Computed values

DFT-PBE gives an inverse perovskite La3InO(111) slab a work function of 3.16 eV.
VASP (PBE+U) predicts that Ag(100)|NiO|NiO at −0.5% strain has a work function of 3.51 eV, an ordering energy of 44.9 meV and a work of separation of 0.427 J/m².
DFT-r2SCAN predicts that an Y2Ir2Cd(101) slab in Immm has a surface energy of 1.38 J/m2.
Our DFT code (PBEsol) gives MgO: MgO with 1 C and 2 O added, and 2 Mg removed, in charge state −2, structure 098f66 an energy from the start of 0.51 eV.
DFT-r2SCAN predicts that the (001) surface of LaRuGe in P4/nmm has a surface energy of 0.42 J/m2.
In the lab, Ga2Te2Se (defect zincblende, vacancies without long-range order, F-43m) shows a band gap of 1.27 eV (optical transmission and reflectance). HSE06+D3 predicts that Ga2Te2Se in Imm2 has a calculated band gap of 1.74 eV.
PET-MAD corrected by r2SCAN, by classical dynamics gives rhombohedral K2LiAlF6 in R-3m (remark: an upper limit) a log10 of F's tracer diffusion coefficient (or its upper limit) at 800 K in the perfect crystal, in dynamics under a potential corrected by DFT of -8.38 cm²/s and a log ionic conductivity of F (or its upper limit) at 800 K in the perfect crystal of -3.36 log₁₀ of S/cm.
DFT-r2SCAN predicts that Ac2OsSiAs in P4/nmm has a volume of 27.9 Å³/atom.
r2SCAN+rVV10 gives a BaNiN(100) slab in P4_2/mmc a surface energy of 0.92 J/m2.
RPBE predicts that a La2MgCu2(201) slab in P4/mbm has a barrier to splitting adsorbed NH3 in RPBE of 1.02 eV, a barrier to splitting gaseous NH3 in RPBE of 0.47 eV, an energy of NH3's fragments side by side in RPBE of -1.15 eV, a transition-state energy for splitting NH3 in RPBE of 0.47 eV and an adsorption energy of whole NH3 in RPBE of -0.56 eV.
VASP (PBEsol with hybrid band edges) predicts that WSe2 with 10^20.6 niobium dopant atoms per cubic centimetre, synthesized at 1100 °C with the anion share set to 0.6 (remark: an upper limit) has a log10 of the compensating charge per cm³ of 12.
DFT-r2SCAN gives SrLaH5 in Cc a formation energy of -0.67 eV/atom.
r2SCAN+D4 gives Zn3SbI3 in Amm2 a net magnetic moment of 0.00 μB/atom.
Experiment gives ZnTe (F-43m) an ionisation energy of 5.79 eV. Experiment gives ZnTe (cubic, F-43m) an electron affinity of 3.5 eV. r2SCAN+rVV10 gives a wurtzite ZnTe(10-10) slab in P6_3mc an ionisation energy by the slab's functional of 5.36 eV and an electron affinity by the slab's functional of 3.50 eV.
In experiments on EuZn2Sb2 (P-3m1), the saturation moment per atom is 1.318 μB (trigonal, single crystal, in a saturating field, 1.72 K, SQUID magnetisation). r2SCAN+rVV10 predicts that EuZn2Sb2 in P-3m1 (remark: the magnetic order is undecided) has a net magnetic moment of 1.40 μB/atom.
DFT-PBE gives a ScNbN2(10-13) slab in P6_3/mmc a surface energy of 2.47 J/m2.
DFT-HSE06 predicts that Cd4BeTe5 in Imm2 has a calculated least direct gap of 1.78 eV.
r2SCAN+rVV10 gives BaZr2S4 in I4/mmm a formation energy of -2.04 eV/atom.
DFT-r2SCAN gives K2MoO4 in C2/m an electronic permittivity by r2SCAN of 2.60.
DFT-r2SCAN predicts that Ti3V2Sn3 in P6_3/mcm has a formation energy of -0.29 eV/atom.
DFT-HSE06 predicts that Rb2Re3Se6 in C2/c has a calculated least direct gap of 1.90 eV.
r2SCAN+rVV10 predicts that ScAu2Ga in Fm-3m has a density of 12.10 g/cm³, an energy above competing phases of 56 meV/atom, a cohesive energy of 4.35 eV/atom and a states at Fermi level of 0.40 per eV per atom.
VASP (PBE) predicts that 6 µm of 3C-SiC, doped to 1e16 cm⁻³ has a breakdown voltage of 374 V, an electrons' drift velocity at breakdown of 1.44 10⁷ cm/s and a holes' ionisation threshold of 2.65 eV.
HSE (33% exact exchange) defect energies in mass action predicts that GaAs with 10^17.4 zinc dopant atoms per cubic centimetre, synthesized at 400 °C with the anion share set to 0.5 has a log10 of the holes per cm³ of 17.36, a log10 of the solubility per cm³ of 18.82 and a supersaturation of -0.384 eV.
Our DFT code (LDA) predicts that Ta in Cu at 550 °C and −0.8 GPa (remark: positive pressure is hydrostatic tension) has a solute-vacancy binding energy of 0.162 eV, a solute's relaxation volume of 8.17 Å³, an attempt frequency of 4.21 THz and a log10 of the solute's D in cm²/s of -14.49.
DFT-r2SCAN predicts that LiAlS2 in P1 (non-spin-polarized) has a volume of 19.7 Å³/atom.
Our DFT code (LDA) predicts that the silicon (111) surface strained by −1% with iodine on two-thirds of its sites and hydrogen on the rest (remark: counted from the hydrogen-terminated face) has an added surface stress of -0.454 N/m.
VASP (PBE) predicts that TiN gate on 1.8 nm HfO2 over a 0.7 nm SiO2 interlayer (3 O-plane and 4 contact-plane sites vacant, 1 O incorporated in the second plane) has a threshold voltage of -0.544 V, a log10 of the gate leakage of -0.325 A/cm², a channel charge of 20.6 10¹²/cm² and an effective work function of 3.66 eV.
DFT-PBEsol gives ThRhSbP in P4/nmm a net magnetic moment of 0.00 μB/atom.
DFT-PBE gives LaAlGe in I4_1md a formation energy of -0.71 eV/atom.
DFT-r2SCAN gives ordered Sc0.25Ga0.75N in Pmn2_1 a volume of 12.1 Å³/atom.
DFT-r2SCAN gives TlCuIn2Se4 in R3m a formation energy of -0.55 eV/atom.